1. CCHCHCO* → CCHCHC* + O* on Rh(211): RPBE//rev-vdW-DF2 activation barrier from the adsorbed reactant 1.14 eV
2. potarite (PdHg): DFT-PBEsol lattice constant a 3.013 Å, lattice constant c 3.734 Å; vs measured: a = 3.021, c = 3.707 Å (diffraction)
3. loss of neutral OH on electron ionization of gas-phase B(OH) to leave B⁺ and 2 free electrons: PBE0-D3(BJ)//ωB97X-D3(BJ) (remark: not checked against measurements) thermochemical threshold energy at 0 K 15.31 eV
4. TaSi2 (P6222, #180), Ge diffusing by the vacancy mechanism, on Si's site, paired with a vacancy of Si, rich limits set by the pure elements or spontaneous vacancies, ignoring other compounds: optB86b-vdW on r2SCAN geometries (remark: the same calculation in r2SCAN missed its lab check; diffusion in real samples may be far faster) activation energy of diffusion with equilibrium vacancies (Ta-rich) 1.96 eV, activation energy of diffusion with equilibrium vacancies (Si-rich) 2.64 eV
5. elementary step W(OH)* → W* + OH* on the Si-terminated (112) surface of the tetragonal polymorph of WSi2: RPBE//rev-vdW-DF2 (remark: this method puts whole depositions too far uphill) reaction energy (each species adsorbed separately) 0.64 eV
6. SiH3OH adsorbed on Mo(110): detailed balance with unit sticking on r2SCAN+rVV10//rev-vdW-DF2 (remark: the same calculation in rev-vdW-DF2 missed its lab check on binding energies; some starts fell apart, so it may be short-lived) log10 of the desorption rate constant in s⁻¹ (200 °C) -14.1, log10 of the desorption rate constant in s⁻¹ (300 °C) -8.7, log10 of the desorption rate constant in s⁻¹ (400 °C) -4.9
7. amorphous Si3N4 with 4.3 NH2 and 4.3 NH per nm², reaction GeH4 → GeH3* + H* (with the H going to the surface's N, opening one of the surface's Si-N bonds), 1.16 nm² cell: optB88-vdW//r2SCAN+rVV10 (remark: r2SCAN+rVV10 missed its lab check on barriers; its edge-sharing tetrahedra may be unusually reactive; one patch of a glass that a learned potential made; the slab has a lower form) activation barrier (from the adsorbed state) 1.01 eV, transition-state energy (relative to the separated reactants) 0.61 eV
8. decomposition of adsorbed Ta(NH)Cl3 to adsorbed Ta(NH)Cl2 and adsorbed Cl on the nitrogen-terminated (10-11) face of ε-TaN: harmonic transition-state theory on rev-vdW-DF2 (remark: this method missed its lab check on barriers; no saddle, as the path falls straight to the products) log10 of the forward rate constant in s⁻¹ (200 °C) 13.0, log10 of the forward rate constant in s⁻¹ (300 °C) 13.1, log10 of the forward rate constant in s⁻¹ (400 °C) 13.1, log10 of the backward rate constant in s⁻¹ (300 °C, per site at unit coverages) 4.0
9. 2-atom molybdenum cluster on the α-cristobalite SiO2(101) surface functionalized with 4.9 NH2 groups per nm², unreacted with the surface: DFT-PBEsol (remark: the same calculation in r2SCAN+rVV10 missed its lab check; may include a change of the surface itself; the surface is metastable, as it has a lower form) energy of the heaped or upright form less the flat-lying form 0.03 eV
10. bare Mo(110) surface relative to amorphous Ta2O5 with 4.7 OH nm⁻², initial uptake of MoO2Cl2 with no inhibitor, precursor at 10 Pa: transition-state theory on optB88-vdW//r2SCAN+rVV10 (no better than guessing on published processes) (remark: r2SCAN+rVV10 missed its lab check on sticking probabilities; first steps on ideal surfaces, not a film's selectivity; one patch of a glass that a learned potential made; the slab has a lower form; this approach missed its lab check on selectivity; uptake on Mo(110) may be too high; uptake on Ta2O5 may be too high) log10 of the uptake rate on Mo(110) over that on Ta2O5 (250 °C) 0.0, log10 of the uptake rate on Mo(110) over that on Ta2O5 (400 °C) 0.0, log10 of the uptake rate on Mo(110) over that on Ta2O5 (550 °C) 0.1
11. SiF3-NH2 + H2O reaction in aqueous solution (Si–N cleavage, silicon nitride cluster model), 3 further explicit waters, in pure water, associative path: DLPNO-CCSD(T)/CBS//B3LYP-D4 plus ωB97M-V/SMD solvation (remark: this method missed its lab check; in ωB97M-V/SMD it lies below a neighboring minimum, so is no barrier from that side) Gibbs energy of the second transition state relative to the separated reactants (H transfer, 25 °C) 26.4 kJ/mol, Gibbs energy of the third transition state relative to the separated reactants (2 H transfers, 25 °C) 25.5 kJ/mol
12. amorphous InGaZnO4 (cooled at 270 K/ps), O atom (bonded to 2 In and 1 Zn; 3.15 Å from the defect) at an O vacancy holding one H (charge -1; as H on metal; the missing O was bonded to 2 In and 1 Zn; nearest metals In at 1.9 Å, In at 2.0 Å, In at 2.6 Å, Ga at 3.2 Å and Ga at 3.3 Å): DFT-r2SCAN (remark: not checked against measurements; a learned potential made the glass; metals trap two of the electrons, and in HSE06 such forms are almost never as stable as charge +1; includes a lasting rearrangement of the glass; without the cell's charged background, about 0.2 eV higher per unit of positive charge; with the core hole its sign may differ) initial-state O 1s binding-energy shift (relative to its element's mean in the defect-free film) -0.34 eV, initial-state O 1s binding-energy shift (relative to the same atom without the defect) 0.15 eV
13. Si (Fd-3m, #227), in tension along [110], other stresses relaxed: DFT-r2SCAN transverse strain (perpendicular to the load and to [001], at 15% tensile strain) -0.6 %, transverse strain (perpendicular to the load and to [001], at 17.5% tensile strain) -0.6 %, transverse strain (perpendicular to the load and to [001], at 20% tensile strain) -0.6 %, transverse strain (perpendicular to the load and to [001], at 22.5% tensile strain) -0.5 %, transverse strain (perpendicular to the load and to [001], at 25% tensile strain) -0.7 %, transverse strain (perpendicular to the load and to [001], at 27.5% tensile strain) -0.8 %
14. dissociation of aqueous [MoO2(C2H3O2)(OH)(H2O)2] into [MoO3(C2H3O2)(H2O)]⁻, H⁺ and H2O, ligand, in any protonation state: acetate: r2SCAN-D4/SMD//B3LYP-D4 with 12 explicit outer waters (remark: the same calculation in ωB97M-V/SMD missed its lab check; the method's mean absolute error on like measurements is 2.6 log units) pKa at 25 °C 3.0
15. clean NiAl(110) surface, C atom (bonded to 2 O and C, and to Ni of the surface) of intact adsorbed CF3COOH, coverage 1.08 per nm²: RPBE ΔSCF on r2SCAN+rVV10 geometries (remark: its lab check passed, but had no case like this) core-level C 1s binding energy (from the Fermi level, calibrated to one measured line) 286.61 eV
16. MgCuSn (F-43m): RPBE + Boltzmann transport with electron-phonon scattering (remark: the same calculation in r2SCAN missed its lab check on Hall coefficients for a constant mean free path) ordinary weak-field Hall coefficient at 295 K (negative if electron-like) 2.49 ×10⁻¹⁰ m³/C, phonon-limited Hall mobility at 295 K 37 cm²/(V s)
17. S-for-Sn substitution in a freestanding 1T-phase SnS2 monolayer: DFT-HSE06 (remark: a further charge may be stable; a charge is only barely stable) most stable charge with Fermi level in mid gap 0.00 e, highest stable charge 2 e, lowest stable charge -1 e
18. an interstitial O2 molecule in amorphous In-Ga-Zn oxide (In:Ga:Zn = 2:1:3), at a site beside a void where it rests at charge 0 as a triplet O2 molecule, with O bonded to no metal, and O bonded to no metal: DFT-r2SCAN (remark: a learned potential made the glass; not checked against measurements, and a related check on crystals missed; one site in one model) transition level below conduction band (0/-2) 0.18 eV
19. gas-phase dissociative ionization e⁻ + C6F5 → C6F4 (SMILES Fc1c#cc(F)c(F)c1F) + F⁺ + 2 e⁻, parent molecule: pentafluorophenyl radical: PBE0-D3(BJ)//ωB97X-D3(BJ) (remark: not checked against measurements) thermochemical threshold energy at 0 K 21.51 eV
20. amorphous In-Ga-Zn oxide (In:Ga:Zn = 1:3:6), O atom (bonded to 1 Ga and 3 Zn at 1.87 to 2.21 Å), defect-free, quenched sample 3: DFT-r2SCAN (remark: such values missed their lab check; a learned potential made the glass; the sign means little, as η is near 1) quadrupole coupling C_Q of ¹⁷O 3.28 MHz, field-gradient asymmetry η 0.96
21. gaseous MoF3Cl, name: chlorotrifluoromolybdenum: ωB97X-D3(BJ) Mo-F distance (center to ligand) 1.843 Å, Mo-Cl distance 2.241 Å, Cl-Mo-F angle 105 degrees, F-Mo-F angle 114 degrees
22. H adsorbed on clean Al(111), coverage 14.5 nm⁻², 0.83 nm² cell: r2SCAN+rVV10 (remark: a rebuilt layer, which a real surface needn't reach; from a provisional projection) mean H-Al ICOHP (added H bonded to 2 Al, with at least one of those over 0.6 Å above it) -3.04 eV, mean H-Al bond order ICOBI (added H bonded to 2 Al, with at least one of those over 0.6 Å above it) 0.42
23. amorphous ternary oxide containing indium and gallium in a mole ratio of 1 to 1, H atom (no metal; nearest O at 2.08 and 2.45 Å; H at 0.760 Å) at an O vacancy holding two H (charge +1; as H2; the missing O was bonded to 1 In and 2 Ga; nearest metals Ga at 1.8 Å, In at 2.1 Å, Ga at 3.0 Å, Ga at 3.0 Å and Ga at 3.2 Å): HSE06 on r2SCAN geometries (remark: a learned potential made the glass; it may ionize in a larger cell; this form is never the stable one in HSE06) net s spin on the atom (in its PAW sphere) 0.018 electrons
24. Ru (0001), bare, reaction C5H7O2* + NH3 → Hacac + NH2* at a full inhibitor layer of acetylacetone (enol) (bound by Hacac → C5H7O2* + ½ H2; 2.5 per nm²), 1.57 nm² cell: rev-vdW-DF2//r2SCAN+rVV10 (remark: r2SCAN+rVV10 missed its lab check on layers' densities and losses; a higher saddle may lie on the way) activation barrier (from the adsorbed state) 1.36 eV, transition-state energy (relative to the separated reactants) 0.70 eV
25. Ir(211) with adsorbed CHCHCHCCCHO: RPBE//rev-vdW-DF2 (remark: the same calculation in rev-vdW-DF2 missed its lab check) formation energy (against CH4(g), H2O(g) and H2(g)) 7.98 eV
26. Al(CH3CH(CH2)CH3)3 adsorbed on Al/Co-terminated CoAl(110) precovered with 3.8 CO per nm², 1.6 nm² cell: r2SCAN+rVV10//rev-vdW-DF2 (remark: the same calculation in rev-vdW-DF2 missed its lab check on clean surfaces; an adsorbed state may be short-lived; it may split as it lands; the slab's lower magnetic state isn't used) adsorption energy (negative if bound) -1.82 eV, change in adsorption energy from the clean surface (positive if weaker) 0.31 eV
27. NH2/H-terminated GaN(10-10) (one NH2 per surface Ga, one H per surface N), etch step *Ga + *NH2 + HBr(g) → *Ga-Br + NH3(g) (HBr turning NH2 into NH3), 0.99 nm² cell: rev-vdW-DF2//r2SCAN+rVV10 (remark: not checked against measurements) reaction energy (from the separated reactants to the separated products) -1.01 eV, reaction energy (from the separated reactants to the separated products, at the best site found) -1.16 eV
28. a free-standing (10-10) film of 6 cation layers cut from wurtzite (P63mc) ZnO, at +2% biaxial strain, bare: r2SCAN+rVV10 (remark: not checked against measurements) spacing between cation layers 1 and 2 (counted from the surface, mean of both faces) 2.631 Å, spacing between cation layers 2 and 3 (counted from the surface, mean of both faces) 2.715 Å, spacing between cation layers 3 and 4 (counted from the surface, mean of both faces) 2.724 Å
29. the second transition state in the aqueous cleavage of the W-O bond of WO2(OH)-OWO2OH (a cluster model of WO3) by Cl⁻, 3 further explicit waters, etchant at 1 mol/L, a path on which the metal first binds the new group; at this point: H transfer: B3LYP-D4/C-PCM W-O distance (bond to the leaving group) 2.231 Å, magnitude of the imaginary frequency 727 cm-1
30. polar Pca2₁ phase of ZrO2 with 3.12 cat.% Ba and compensating vacancies on 1.56% of O sites, clamped to the polar phase's (001) plane at +1% biaxial strain, in its own lowest orientation, one quasi-random Zr31BaO63 cell: HSE06 on r2SCAN+rVV10 geometries (remark: not checked against measurements) calculated band gap (counting any defect levels) 5.30 eV
31. Ga2O3 (C2/m, #12), cleavage along the (001) plane, β-gallia-type structure, axes b < c < a, β = 104°, cut between atomic planes 0.71 Å apart, with O outermost on both sides: DFT-r2SCAN rigid separation energy (at a rigid opening of 1.05 Å) 2.857 J/m², rigid separation energy (at a rigid opening of 1.4 Å) 3.574 J/m², rigid separation energy (at a rigid opening of 1.9 Å) 4.187 J/m², rigid separation energy (at a rigid opening of 2.6 Å) 4.578 J/m², rigid separation energy (at a rigid opening of 3.6 Å) 4.758 J/m², rigid separation energy (rigidly separated, far apart) 4.834 J/m²
32. Mo-doped SnO2 (P42/mnm, 6.25% of Sn sites substituted, 1.7×10²¹ cm⁻³), periodic array of neutral dopants, at the undoped r2SCAN lattice, no spin-orbit coupling: DFT-r2SCAN (remark: the same calculation in HSE06 missed its lab check; dopant states pin the Fermi level, so the carrier count is an estimate) rise of the absorption edge (undoped host with as many electrons in rigid bands) 0.248 eV, optical effective mass (undoped host with as many electrons in rigid bands) 0.247 m_e, unscreened plasma energy (undoped host with as many electrons in rigid bands) 0.538 eV